DFT results

Ge2SSeTe2 (P3m1) | r2SCAN+D3(BJ) (remark: without LO-TO splitting) | highest optical phonon frequency at Γ 339 1/cm
FeRu2Al (R-3m) | PBEsol+SOC | magnetic moment 0.00 μB per atom
Rh3Y2Zn (#166) | AM05+SOC | electronic DOS in a window of about ±0.2 eV centered on the Fermi energy 0.598 states/eV per atom
InS4Sb (#82) | DFT-PBEsol | wavenumber of the lowest-lying optical phonon at the Brillouin zone centre (negative if imaginary) 57.22 1/cm | ⟨ε∞⟩ 6.208 | orientationally averaged refractive index in the long-wavelength limit 2.492
BaHfP2O8 (C2/m) | optB88-vdW | calculated Eg 5.07 eV
MgN2Zn2 (#164), +2% (0001) biaxial strain | DFT-r2SCAN | out-of-plane strain normal to (0001) -1.776 %
GaLiNbRh (#216) | DFT (LDA) | mean atomic volume 13.7 Å³ per atom
hexagonal Na3P (P63/mmc) | WC | mean atomic volume 23.4 Å³ per atom; vs measured: volume 23.32 Å³/atom (165 K, diffraction)
Ti2CCl2 (P-3m1) | HSE06+D3(BJ) | calculated Eg 0.00 eV
AgP2PdSr2 (#187) | DFT-r2SCAN | E_form -1.00 eV atom⁻¹
AsK2O8PSr2 (#38) | M11-L | conduction-band effective mass 0.56 m0
ordered GaP0.25As0.25Sb0.5 (#82) | r2SCAN+D3(BJ) | conduction-band effective mass 0.05 m0
Fr2Te2Zn (#72) | DFT-PBEsol (remark: without LO-TO splitting) | highest optical phonon frequency at Γ 182 1/cm
I4SeTl2 (#139) | DFT-r2SCAN | calculated minimum direct band gap 1.581 eV
CuInNi2Sb (#156) | DFT-PBEsol | mean atomic volume 15.6 Å³ per atom
In3Ga5Sb8 (I-4m2) | DFT-PBEsol | average lattice thermal conductivity at 300 K 11.14 W/mK | 300 K lattice thermal conductivity (LTC) transverse to the c axis 11.32 W/mK | lattice thermal conductivity in the c direction at 300 K 10.78 W/mK | Tr(κL)/3 at 300 K with zero isotopic mass variance 11.22 W/mK